Simulation summary

compound	symmetry	system	functional	remark	formation energy [eV/atom]	experiment
Ni2InSb	P21	-	GGA-PBE	-	-0.02	-
AlSc$_7$N$_8$	C2/m	-	GGA-PBEsol	-	-1.96	-
SnZrPb$_2$O$_6$	P4mm	-	optB88-vdW	doubtful: it includes the strain energy of another functional's geometry	-2.17	-
RuCr$_3$Tb$_2$	Ama2	-	GGA-PBE	-	0.13	-
Zn$_2$AuCr	P4/mmm	-	PET-OMat-S (machine-learned potential)	not the ground state	0.03	-
AlZrHf	Ima2	-	PET-OMAD-S (machine-learned potential)	-	-0.28	-
CsCl-type AuZn	-	-	r2SCAN meta-GGA	-	-0.22	formation enthalpy = -46.1 kJ/mol (298 K)
SnGe$_3$S$_4$	Pm	-	r²SCAN+rVV10	doubtful: it includes the strain energy of another functional's geometry	-0.37	-
Bi$_2$SeTe$_2$	R3m	-	MACE-MPA-0+D3(BJ) (machine-learned potential)	-	-0.30	Bi2SeTe2 (R-3m): formation enthalpy = -112 kJ/mol
Sr2Zr2OSe5	Amm2	-	GGA-PBE	-	-1.74	-
GeSiO$_4$	P2$_1$/c	-	revPBE	doubtful: it includes the strain energy of another functional's geometry	-1.85	-
ZrTaCu2	P4mm	-	GGA-PBEsol	-	0.05	-
MoS	P6$_3$/mmc	-	MS2	doubtful: it includes the strain energy of another functional's geometry	-0.06	-
Ge$_2$HfSnO$_6$	P4/mmm	-	MACE-MPA-0 (machine-learned potential)	-	-1.73	-
RuZrC	P$\bar{6}$2m	-	BLYP	-	-0.34	-
LaLi$_3$	P4/mmm	-	GGA-PBE	-	0.27	-
HfFe$_2$PbO$_6$	R3	-	PW91	doubtful: it includes the strain energy of another functional's geometry	-1.96	-
ferroelectric TaLiO$_3$	R3c	-	AM05	-	-2.75	formation enthalpy = -2.935 eV/atom (rhombohedral, powder, 298 K, oxide melt solution calorimetry with thermochemical cycle)
VTi$_2$ZrSi$_8$	Pmm2	-	WC	doubtful: it includes the strain energy of another functional's geometry	-0.58	-
TiHfBa$_2$O$_6$	Fm$\bar{3}$m	-	GGA-PBEsol	-	-3.35	-
SnO	Cmce	started as Cmc21	DFT-LDA	doubtful: it includes the strain energy of another functional's geometry	-1.40	SnO (P4/nmm): formation enthalpy = -285.8 kJ/mol (298 K, Barin thermochemical tables)
ordered Mg0.5Cd0.5ClBr	#8	-	DFT-LDA	doubtful: it includes the strain energy of another functional's geometry	-1.56	-
AlB$_3$As$_4$	Imm2	-	DFT-LDA	doubtful: it includes the strain energy of another functional's geometry	0.56	-
TlZnCuSb$_2$	Pmmm	-	GGA-PBE	-	0.16	-